Computed values

Au3SrGe (#129) / DFT-PBE / average volume per atom 22.8 A^3/atom [experiment: volume 21.52 Å³/atom (110 K, diffraction)]
Cs3NaW2O8 (P-3m1) / DFT-r2SCAN / magnetic moment per atom 0.00 Bohr magnetons per atom
Sn in Si(001) at +1% strain under H at Δμ = −0.38 eV / our DFT code (LDA) / surface energy σ 0.687 J m-2 / distance from a phase boundary 0.17 eV / segregation energy ΔE_seg -0.164 eV
surface composed of H3CO–Si–Si–NH2 dimers / r2SCAN ΔSCF with a full core hole / Si 2p chemical shift for the left atom 0.76 eV / right-atom Si 2p BE shift 0.52 eV
ScCs3Br6 (#15) / derived from our DFT code (HSE06), and from the study of self-trapping (r2SCAN+rVV10, with the carrier's self-interaction removed) / computed Eg − STH level depth 2.49 eV
NiLaGe (#187) / DFT-r2SCAN / formation energy -0.74 eV/atom
PaAgTe3 (#8) / r2SCAN+rVV10 / average volume per atom 30.8 A^3/atom
NiGd (#63) / DFT-r2SCAN / largest local moment 7.16 μ_B / μ0M 2.13 T / magnitude of the spin polarization at the Fermi level 12 % / energy by which FM order is favored over the best competing order 9 meV per magnetic atom [experiment: saturation moment per atom 3.7 μB (bulk magnetization)]
SiO2 with the LAU topology and 0 bridging sulfur atoms / PBE perturbation theory for the electronic part and Born charges, with r2SCAN-D4 force constants / zero-frequency dielectric constant 3.22
Y2Te3 (#12) / DD-r2SCANH with spin-orbit coupling / DD-r²SCANH direct–fundamental gap difference Eg,dir − Eg 0.89 eV
ZrOs (Pm-3m), (211) surface / DFT-PBE / work function Φ 3.50 eV
GeO2 grown at 1100 °C (anion share 1) with Ga at a doping level of 10^18 cm⁻³ / our DFT code (r2SCAN) / Fermi level at 300 K 0.118 eV / log₁₀(solubility/cm⁻³) 20.53
Ru2MgSc3 (#123) / DFT-r2SCAN / average volume per atom 18.9 A^3/atom
PbRh6Si4 (#187) / DFT-PBE / magnetic moment per atom 0.00 Bohr magnetons per atom
LuSF (R-3m) / DFT-HSE06 / average volume per atom 18.6 A^3/atom [experiment: volume 18.72 Å³/atom (diffraction)]
HgZn3S4 (I-42m) / r2SCAN+rVV10 / mass per unit volume 5.26 g/cm3 / signed distance to the hull of all other phases (positive above) 18 meV per atom / crystal binding energy relative to isolated atoms 3.03 eV/atom
Rb2PdPt2S4 (Fmmm) / r2SCAN+rVV10 / magnetic moment per atom 0.00 Bohr magnetons per atom
Th2N2S (P-3m1) / r2SCAN+rVV10 / formation energy -2.31 eV/atom
AlScSrBaPo5 (#36), hydrogen interstitial / the study of a defect (r2SCAN+rVV10, against HSE06's band edges) / E_form (mid-gap Fermi level, growth conditions favoring the defect) 1.70 eV / E_f(H_i⁺, EF = E_VBM) 1.21 eV
B20 FeGe (P213) / DFT-r2SCAN / magnetic moment per atom 0.00 Bohr magnetons per atom [experiment: saturation moment per atom 0.5 μB (B20, bulk, field-saturated helimagnet)]
F–Si(NH)–O–Si–F dimers at +0.5% strain / VASP (PBE, initial state) / right-atom Si 2p BE shift 1.03 eV
BeSrSi (#194) / DFT-r2SCAN / mass per unit volume 3.19 g/cm3 / signed distance to the hull of all other phases (positive above) 43 meV per atom / crystal binding energy relative to isolated atoms 3.75 eV/atom / density of states at the Fermi energy 0.22 per eV per atom
Ga2In2Ir3 (#123) / DFT-r2SCAN / magnetic moment per atom 0.00 Bohr magnetons per atom
Gd2Cu3 (Cmce) / DFT-r2SCAN / formation energy -0.15 eV/atom
Cu: the Cu(111) surface with 3 O added, structure f97b16 / DFT-r2SCAN / ΔE vs. initial structure -0.27 eV
Al2In2ZnO7(11-23) surface (#160) / DFT-r2SCAN (remark: may be polar) / specific surface energy 1.56 J m-2
AlB2-type CaB2(11-21) surface / DFT-PBE / specific surface energy 0.84 J m-2
H3CO–Si(O)–Si–NH2 dimers / VASP (PBE, initial state) / Si 2p chemical shift for the left atom 0.70 eV / right-atom Si 2p BE shift 0.18 eV
β-PbO (#57) / optB86b-vdW / average volume per atom 19.5 A^3/atom [experiment: volume 19.30 Å³/atom (diffraction)]
AcRuSi3 (I4mm) / DFT-r2SCAN / magnetic moment per atom 0.00 Bohr magnetons per atom
LaOS (#64) / G0W0 with spin-orbit coupling / computed electronic band gap 3.20 eV [experiment: optical gap 2.56 eV (the onset of absorption within the sulphur pairs, at an unstated temperature, by diffuse reflectance, on a powder)]
Pt/Ru(0001) at +1.5% strain, 300 °C, 10000 Pa / VASP (RPBE) / minimum exchange energy with the second layer 0.74 eV / O + H activation energy Ea 0.96 eV / Ea(OH + H) 0.62 eV / base-10 logarithm of the cleaning time in seconds -3.33